Computed values

HSE06 predicts that NaCl (P63mc) (on the lattice of AgCl) has a calculated bandgap of 6.42 eV. Experimentally, unstrained NaCl (Fm-3m) has a band gap of 8.6 eV (298 K).
r2SCAN predicts that tungstic oxide (P4/nmm) has a calculated direct band gap of 0.921 eV. Experimentally, WO3 (P21/c) has a smallest direct gap of 3.5 eV (direct optical gap, photoelectrochemical).
GW (G₀W₀@PBE) predicts that ordered MoS1.5Se0.5 (P2_1/m) (+2.4% biaxial strain in the (001) plane) has a calculated direct band gap of 1.665 eV.
MACE-MPA-0 (machine-learned potential) predicts that NbCo2 intermetallic (P-3m1) has a ΔE_f of 0.28 eV per atom. Measurements on NbCo2 (Fd-3m) find a formation enthalpy of -13.7 kcal/mol (298 K).
r2SCAN predicts that Ca2PH (P-6m2) (at 6 GPa) has a calculated direct band gap of 2.063 eV.
revPBE+D3(BJ) predicts that a sheet of InSe has a valence band maximum below the vacuum level of 5.37 eV.
PBE gives In3AlP3As (R3m) a conduction-band effective mass of 0.07 m0.
PBEsol gives MgCdSe2 (P3m1) an atomic volume of 27.1 Å³/atom.
r2SCAN gives Sn3As4 (P63/m) a D_calc of 4.732 g/cm^3, a ⟨d_NN⟩ of 2.633 Å, a lattice parameter a of 11.17 Å, a c of 4.257 Å and an average nearest-neighbor distance at the 3-coordinate As site of 2.648 Å.
LDA predicts that CoNiGeSi (Pmc21) (-4.5% uniaxial strain along [100]) has a calculated bandgap of 0.00 eV.
PBE gives RbCa4AsO3 (P-6m2) (-0.8% uniaxial strain along [0001]) an elastic strain energy of 0.292 meV atom⁻¹ and a uniaxial stress σ (positive in tension) of -0.358 GPa.
PBEsol predicts that ThCN (C2/m) (-2% biaxial strain in the (100) plane) has an atomic volume of 16.1 Å³/atom.
PBEsol gives a two-dimensional (2D) nanosheet of Sb2Se2Te (+0.8% biaxial strain in its plane) a calculated direct band gap of 0.954 eV.
PBE+U predicts that cadmium(II) sulfide (P6_3mc) has a hole effective mass (harmonic mean over directions) of 0.323 m0. Measurements on CdS (phase not stated) find a hole mass of 0.8 m_e (weighted average).
PBEsol gives HfZr5N6 (hafnium zirconium nitride) (C2/m) (+1% biaxial strain in the (100) plane) an atomic volume of 11.9 Å³/atom.
LDA gives gallium antimonide a ΔE_f of -0.14 eV per atom. In the lab, it shows a formation enthalpy of -41.8 kJ/mol (298 K).
PBE+D4 gives Ga7P4Sb3 (Cm) (Cm order with 48% unlike pairs) (remark: doubtful: the gap is so narrow that the bands may be crossed or inverted) a calculated bandgap of 0.12 eV.
r2SCAN gives B5N2P3 (Imm2) (+3% biaxial strain in the (010) plane) a calculated bandgap of 0.95 eV.
r2SCAN gives MgCuO2 (magnesium copper oxide) (Pmn2_1) a magnetic moment of 0.25 Bohr magnetons per atom.
r2SCAN gives SnPbZr2O6 (tin lead zirconium oxide) (Pmm2) a ΔE_f of -2.66 eV per atom.
LDA gives zinc(II) oxide (+2.4% uniaxial strain along [0001]) a minimum optical phonon frequency ω_min at the Γ point (imaginary modes negative) of 89.66 1/cm.
SevenNet-0 (machine-learned potential) gives MgHgZnTe3 (magnesium mercury zinc telluride) (Pm) an atomic volume of 33.6 Å³/atom.
PBE predicts that LiCo3Fe3Ge4 (lithium cobalt iron germanide) (R3m) (+1% biaxial strain in the (11-20) plane) has an atomic volume of 12.8 Å³/atom.
SevenNet-l3i5+D3(BJ) (machine-learned potential) gives LaLuO3 (P3m1) (remark: without LO-TO splitting) a highest optical phonon frequency at Γ of 517 1/cm.
PBE predicts that Pb2Ti2P3F3 (Pmmm) (remark: doubtful: it includes the strain energy of another functional's geometry) has a ΔE_f of -1.33 eV per atom.
PBEsol gives NaWO3 (Pm-3m) an atomic volume of 11.6 Å³/atom. In the lab, NaWO3 (Pm-3m) shows a volume of 11.50 Å³/atom (diffraction).
TASK predicts that Al6NP2As3 (P3m1) has a calculated bandgap of 1.47 eV.
PBEsol gives GaAl2 (I4/mmm) (remark: doubtful: the k-mesh, or the interpolation on it, may be too coarse) an atomic volume of 16.6 Å³/atom.
HSE06 gives ordered Sc0.75Ga0.25N (P4/mmm) (on the lattice of Sc3InN4) a calculated direct band gap of 1.367 eV.
GFN1-xTB (tight binding) gives AlB3N4 (Imm2) (at 1 GPa) an atomic volume of 10.7 Å³/atom.
TPSS gives MnCoOS (Cm) a magnetic moment of 0.00 Bohr magnetons per atom.
PET-OMAD-S (machine-learned potential) gives InCuAl2O4 (indium copper aluminum oxide) (P-6m2) a minimum optical phonon frequency ω_min at the Γ point (imaginary modes negative) of 55.03 1/cm.